Compound  Symmetry  Case  Theory  Remark  Result  measured
RuB2  Pmmn  -  MS2  -  density of states within about 0.4 eV of the Fermi level 0.221 states/eV per atom  -
tetragonal HfRhNiZn(100) surface  No. 119  8.1 Å thick film  AM05  doubtful: it includes the strain energy of another functional's geometry  surface energy 2.4 J/m2  -
tetragonal LaMnGe  No. 129  V_Ge^0 center, periodic cell with 24 atoms  DFT-r2SCAN  doubtful: it relaxed to a cell whose proportions differ from the given one's by over 8%  density of states within about 0.4 eV of the Fermi level 0.651 states/eV per atom; spin polarisation near the Fermi level -45.77 %; net spin moment of the cell 29.91 μB; largest spin moment on one atom 4.099 μB  -
monoclinic wolframite-type copper tungstate(001) surface  -  7.5 Å thick film  DFT-r2SCAN  not the ground state  electron affinity 7.2 eV  -
Y4Ir4Ga  C2/m  neutral Ga-on-Ir antisite (9-fold site), 27-atom cell  DFT (LDA)  -  density of states within about 0.4 eV of the Fermi level 0.641 states/eV per atom  -
tetragonal BaPb2F5I(100) surface  No. 129  9.0 Å thick film  HISS  -  ionization energy 7.2 eV  -
monoclinic NbW3S8  No. 6  nanosheet, 2-layer  DFT-r2SCAN  -  density of states within about 0.2 eV of the Fermi level 0.273 states/eV per atom  -
monoclinic InTaOBr4  No. 5  nanosheet, 2-layer  DFT-PBEsol  -  electron affinity 5.3 eV  -
monoclinic Mn2Fe9Pt  No. 10  -  DFT-PBEsol  -  density of states within about 0.4 eV of the Fermi level 1.111 states/eV per atom; spin polarisation near the Fermi level 18.40 %; largest spin moment on one atom 2.385 μB  -
CaAlSiN3  P21  (100) surface, 4.9 Å film  DFT-HSE06  -  ionization energy 3.9 eV  -
trigonal Ti2TaB6  No. 162  -  TASK  -  density of states within about 0.4 eV of the Fermi level 0.205 states/eV per atom  -
monoclinic CoPtSe4  No. 12  -  SG4  -  density of states within about 0.2 eV of the Fermi level 0.356 states/eV per atom  -
orthorhombic LaZnAl(010) surface  No. 62  9.3 Å thick film  HISS  -  work function 3.4 eV  -
Heusler CeCu2In  -  -  MACE-MPA-0 (machine-learned potential)  -  volume 19 Å³/atom  volume 19.57 Å³/atom (diffraction)
Y5Sb3  P63/mcm  La substituting for Y (15-fold site), 1 in 20  DFT-HSE06  -  density of states within about 0.4 eV of the Fermi level 0.614 states/eV per atom  -
MoBr4  C2/m  Cl substituting for Br (site 1 of 3), 1 in 24  r²SCAN+rVV10  -  lattice constant a 12.17 Å; lattice constant b 6.911 Å; lattice constant c 8.602 Å; mean distance from the doped site to its 2 nearest neighbours 2.372 Å; change in volume per atom -0.564 %  -
orthorhombic Al2O3 (alumina)  No. 60  Te_Al center, substituted fraction x = 1/16  HSE12s  -  calculated widest gap near the Fermi level 2.428 eV; calculated gap between filled and empty levels 1.989 eV; net spin moment of the cell 1 μB; largest spin moment on one atom 0.209 μB  undoped Al2O3 (phase not stated): band gap 8.8 eV (direct)
Hf3Se2Te4  P3m1  -  r²SCAN+D3(BJ)  -  lattice constant a 3.892 Å; lattice constant c 19.77 Å  -
Ag6InAl  P4/mmm  -  DFT-r2SCAN  -  lattice constant a 4.133 Å; lattice constant c 8.198 Å  -
BaCdBiF  -  (100)-cut slab, approximately 9 Å thick, indexed in the ordered unit cell, with P on the outermost Bi sites  HISS  -  calculated band gap 1.1 eV  -
HfAuAg  -  (110)-cut slab, thickness: approx. 8 Å  HISS  -  density of states within about 0.2 eV of the Fermi level 0.383 states/eV per atom  -
tetragonal Hf5PtZn4(101) surface  No. 123  6.5 Å thick film  r²SCAN+D3(BJ)-ATM+SOC  -  density of states within about 0.2 eV of the Fermi level 0.774 states/eV per atom  -
EuCuGa3  I4mm  (100) surface, 8.4 Å film  DFT-HSE06  not the ground state  work function 3.9 eV  -
Ga2SnBi2  I4/mmm  (101) surface, 3.7 Å film  PBEsol+D3  -  calculated band gap 0.0 eV  -